GeSi3 (Pmn2_1, orthorhombic), (001) plane strained biaxially by +1.5% | MACE-MPA-0 (machine-learned potential) | average volume per atom: 21.4 Å3/atom
GeZr2O6 (C222) | DFT-PBE | lowest zone-center optical phonon frequency (negative if imaginary): -36.36 cm⁻¹
zinc germanium dinitride (P-6m2, hexagonal) | optB86b-vdW | average volume per atom: 13.2 Å3/atom [expt.: ZnGeN2 (Pna21): volume = 11.40 Å³/atom (diffraction)]
L10 NiCu (P4/mmm, tetragonal) | DFT-PBE | formation energy per atom: 0.06 eV per atom
PbTaCSn (P3m1, trigonal) | PET-OMat-S (machine-learned potential) | bulk modulus: 61 GPa
CuPt-ordered InGaSb2 (R3m, rhombohedral), (0001) plane strained biaxially by +2.4% | TPSS | average volume per atom: 33.8 Å3/atom
indium(II) sulfide (P6_3/mmc, hexagonal) | rev-vdW-DF2 | calculated energy band gap: 0.55 eV [expt.: InS (Pnnm): band gap = 1.9 eV (single crystal, 300 K, optical measurements)]
MnP-type NiSi (Pnma), -0.5% biaxial strain in the (100) plane | DFT-PBEsol | DOS near EF (about ±0.2 eV): 0.287 states/eV per atom
MnTiO2Br2 (Pmm2, orthorhombic), at the lattice parameters of MnZrO2Br2 | vdW-DF-cx | magnetic moment: 0.00 μB per atom
NaLiTa2O6 (R3, rhombohedral), uniaxial strain ∥ [11-20]: -4.5% | HSE06@PBE | calculated smallest valence-to-conduction band gap at the same k-point: 5.183 eV
Zr4H5 (P-42m, tetragonal) | DFT (LDA) | average volume per atom: 11.3 Å3/atom
sodium lanthanum titanate (P4/mmm, tetragonal), +1.6% [110] uniaxial strain, lateral dimensions fixed | DFT-PBEsol | mean nearest-neighbour (NN) spacing: 2.085 Å | smallest first-neighbour distance of sodium: 2.723 Å | first-shell Na bond distance (max.): 2.853 Å
trilithium phosphide (P6/mmm, hexagonal) | DFT-PBE | c33: 83.44 GPa | c44: 3.01 GPa | Poisson's ratio (Voigt–Reuss–Hill average): 0.283
MoSiC2 (P-4m2), +1% biaxial strain in the (001) plane | DFT-PBEsol | unit-cell edge length a: 3.147 Å | c-axis length: 4.727 Å | mass per unit volume: 5.251 g cm⁻³ | mean nearest-neighbour (NN) spacing: 1.941 Å | smallest first-neighbour distance of molybdenum: 2.027 Å | first-shell Mo bond distance (max.): 2.027 Å
NbSiC2 (P3m1, trigonal) | WC (remark: doubtful: it includes the strain energy of another functional's geometry) | formation energy per atom: 0.06 eV per atom
InAl2N3 (Cmc21), -1.5% uniaxial strain along [001] | DFT-PBEsol (remark: doubtful) | reciprocal of the direction-averaged inverse hole effective mass: 0.704 m_0